Q: What does r2SCAN give for Gd2S3-type Y2O3 (No. 62) (biaxially strained by +0.8% in the (001) plane)?
A: The unit-cell parameter a is 6.025 angstrom, the cell parameter along the b axis is 3.343 angstrom, the c lattice constant is 12.82 angstrom, the ρ is 5.808 g/cm^3, the mean nearest-neighbour (NN) spacing is 2.273 angstrom and the min. O–1NN distance is 2.240 angstrom.
Experiment gives unstrained Y2O3 (cubic, Mn2O3 type, Ia-3) a density of 5.01 g/cm³ (X-ray cell dimensions).

Q: What does HSE06 give for rhombohedral AlBiO3 (biaxially strained by -1% in the (11-20) plane)?
A: The unit-cell parameter a is 5.331 angstrom, the c lattice constant is 13.22 angstrom, the ρ is 8.630 g/cm^3, the mean nearest-neighbour (NN) spacing is 1.946 angstrom, the min. Bi–1NN distance is 2.274 angstrom and the largest Bi–ligand distance in the first coordination shell is 2.526 angstrom.
Experimentally, unstrained AlBiO3 (R3c) has a = 5.375, c = 13.391 Å (powder). Experimentally, unstrained AlBiO3 (perovskite, R3c) has a density of 8.201 g/cm³ (from unit-cell volume).

Task: estimate the r2SCAN result for Ca4Zn2N2BiSb (P4/mmm).
Answer: unit-cell parameter a 7.114 angstrom, c lattice constant 4.044 angstrom, ρ 5.273 g/cm^3, mean nearest-neighbour (NN) spacing 2.460 angstrom, min. Bi–1NN distance 3.253 angstrom and largest Bi–ligand distance in the first coordination shell 3.557 angstrom

Task: estimate the r2SCAN+D3(BJ) result for C7H8Se (No. 4) (under 1 GPa) (remark: doubtful: two programs disagree under rVV10).
Answer: unit-cell parameter a 5.403 angstrom

Q: What does r2SCAN give for Ti3HfCN3 (P4/mmm) (+3% uniaxial strain along [110])?
A: The unit-cell parameter a is 4.384 angstrom, the c lattice constant is 4.351 angstrom, the ρ is 7.473 g/cm^3, the mean nearest-neighbour (NN) spacing is 2.175 angstrom, the min. Hf–1NN distance is 2.175 angstrom and the largest Hf–ligand distance in the first coordination shell is 2.192 angstrom.

Q: What does r2SCAN give for Ni4Y3Ge4 (No. 71)?
A: The unit-cell parameter a is 4.071 angstrom, the cell parameter along the b axis is 6.685 angstrom, the c lattice constant is 13.46 angstrom, the ρ is 7.178 g/cm^3 and the mean nearest-neighbour (NN) spacing is 2.596 angstrom.

Task: estimate the PBEsol result for Ni2PdFe2Mn (No. 47).
Answer: unit-cell parameter a 2.567 angstrom, cell parameter along the b axis 3.554 angstrom, c lattice constant 7.653 angstrom, ρ 9.284 g/cm^3, mean nearest-neighbour (NN) spacing 2.469 angstrom and min. Pd–1NN distance 2.567 angstrom

Q: What does PBEsol give for Y2CoNi3Si4 (P-4m2)?
A: The unit-cell parameter a is 3.886 angstrom, the c lattice constant is 9.502 angstrom, the ρ is 6.077 g/cm^3, the mean nearest-neighbour (NN) spacing is 2.432 angstrom, the min. Y–1NN distance is 2.976 angstrom and the largest Y–ligand distance in the first coordination shell is 3.081 angstrom.

Q: What does r2SCAN give for RuFeK2O6 (No. 160)?
A: The unit-cell parameter a is 5.222 angstrom, the c lattice constant is 17.24 angstrom, the ρ is 4.052 g/cm^3, the mean nearest-neighbour (NN) spacing is 2.067 angstrom, the min. Fe–1NN distance is 1.876 angstrom and the largest Fe–ligand distance in the first coordination shell is 1.880 angstrom.

Q: What does PBEsol give for hexagonal Mn5Ge3?
A: The unit-cell parameter a is 7.023 angstrom, the c lattice constant is 4.883 angstrom, the ρ is 7.843 g/cm^3, the mean nearest-neighbour (NN) spacing is 2.424 angstrom, the min. Mn–1NN distance is 2.418 angstrom and the largest Mn–ligand distance in the first coordination shell is 2.985 angstrom.
When it is measured, a = 7.206, c = 5.04 Å (D8_8 type, 298 K, powder XRD).

Task: estimate the r2SCAN result for Hf3Ta4TiSi4 (Amm2) (-1% biaxial strain in the (001) plane).
Answer: unit-cell parameter a 5.067 angstrom, cell parameter along the b axis 8.765 angstrom, c lattice constant 8.932 angstrom, ρ 11.88 g/cm^3, mean nearest-neighbour (NN) spacing 2.604 angstrom and min. Ta–1NN distance 2.623 angstrom

Q: What does r2SCAN give for In4NAsSb2 (P3m1)?
A: The unit-cell parameter a is 4.266 angstrom, the c lattice constant is 14.33 angstrom, the ρ is 5.821 g/cm^3 and the mean nearest-neighbour (NN) spacing is 2.527 angstrom.

Q: What does r2SCAN give for Sc8HfP6 (R-3) (at 1.5 GPa)?
A: The unit-cell parameter a is 6.423 angstrom, the c lattice constant is 25.37 angstrom, the ρ is 3.980 g/cm^3, the mean nearest-neighbour (NN) spacing is 2.561 angstrom and the average distance from the Hf site to its 6 nearest neighbors is 2.617 angstrom.

Task: estimate the HSE06 result for HfSiO4 (Cmmm) (-1.2% biaxial strain in the (010) plane).
Answer: unit-cell parameter a 6.220 angstrom, cell parameter along the b axis 6.505 angstrom, c lattice constant 2.910 angstrom, ρ 7.632 g/cm^3, mean nearest-neighbour (NN) spacing 1.820 angstrom and min. Hf–1NN distance 2.005 angstrom
In experiments on unstrained HfSiO4 (hafnon, I41/amd), the density is 6.97 g/cm³ (calculated from X-ray cell, synthetic).

Task: estimate the r2SCAN result for SnCs2Cl4I2 (No. 139).
Answer: unit-cell parameter a 8.017 angstrom, c lattice constant 10.28 angstrom, ρ 3.922 g/cm^3 and mean nearest-neighbour (NN) spacing 2.859 angstrom

Task: estimate the r2SCAN result for SrAu2Ga2 (P4/nmm) (at 1 GPa).
Answer: unit-cell parameter a 4.493 angstrom, c lattice constant 10.46 angstrom, ρ 9.769 g/cm^3, mean nearest-neighbour (NN) spacing 2.753 angstrom, min. Au–1NN distance 2.560 angstrom and largest Au–ligand distance in the first coordination shell 2.620 angstrom

Q: What does HSE06 give for TlNa2PO4 (No. 121)?
A: The unit-cell parameter a is 5.618 angstrom, the c lattice constant is 7.479 angstrom, the ρ is 4.859 g/cm^3 and the mean nearest-neighbour (NN) spacing is 1.905 angstrom.

Q: What does r2SCAN give for CuLa3 (No. 62) (biaxially strained by -0.75% in the (001) plane)?
A: The unit-cell parameter a is 7.095 angstrom, the cell parameter along the b axis is 10.40 angstrom, the c lattice constant is 6.776 angstrom, the ρ is 6.378 g/cm^3, the mean nearest-neighbour (NN) spacing is 2.976 angstrom and the min. Cu–1NN distance is 2.960 angstrom.

Q: What does r2SCAN+rVV10 give for ordered W0.5Mo0.5Se0.25Te1.75 (No. 156)?
A: The unit-cell parameter a is 3.515 angstrom, the c lattice constant is 28.16 angstrom, the ρ is 8.439 g/cm^3, the mean nearest-neighbour (NN) spacing is 2.696 angstrom, the min. Se–1NN distance is 2.571 angstrom and the largest Se–ligand distance in the first coordination shell is 2.571 angstrom.

Q: What does r2SCAN give for TiSi (Cmmm)?
A: The unit-cell parameter a is 3.636 angstrom, the cell parameter along the b axis is 4.179 angstrom, the c lattice constant is 3.798 angstrom, the ρ is 4.370 g/cm^3 and the mean nearest-neighbour (NN) spacing is 2.629 angstrom.
In experiments on TiSi (orthorhombic, Pnma), the density is 4.24 g/cm³.

Task: estimate the r2SCAN result for Al2NiCuRh2 (No. 42).
Answer: unit-cell parameter a 5.486 angstrom, cell parameter along the b axis 8.601 angstrom, c lattice constant 7.786 angstrom, ρ 6.907 g/cm^3 and mean nearest-neighbour (NN) spacing 2.454 angstrom

Q: What does r2SCAN give for Ta4BaC6 (No. 123)?
A: The unit-cell parameter a is 4.276 angstrom, the c lattice constant is 9.112 angstrom, the ρ is 9.299 g/cm^3, the mean nearest-neighbour (NN) spacing is 2.188 angstrom, the min. Ba–1NN distance is 3.024 angstrom and the largest Ba–ligand distance in the first coordination shell is 3.227 angstrom.

Q: What does HSE06 give for Ga8P7Sb (I-42m) (-1.6% biaxial strain in the (001) plane)?
A: The unit-cell parameter a is 5.452 angstrom, the c lattice constant is 22.45 angstrom, the ρ is 4.461 g/cm^3, the mean nearest-neighbour (NN) spacing is 2.370 angstrom, the min. Sb–1NN distance is 2.549 angstrom and the largest Sb–ligand distance in the first coordination shell is 2.549 angstrom.

Q: What does r2SCAN give for Nb7Ge (No. 139) (uniaxially strained by -1.5% along [110])?
A: The unit-cell parameter a is 4.634 angstrom, the c lattice constant is 13.12 angstrom, the ρ is 8.521 g/cm^3, the mean nearest-neighbour (NN) spacing is 2.828 angstrom, the min. Ge–1NN distance is 2.850 angstrom and the largest Ge–ligand distance in the first coordination shell is 2.850 angstrom.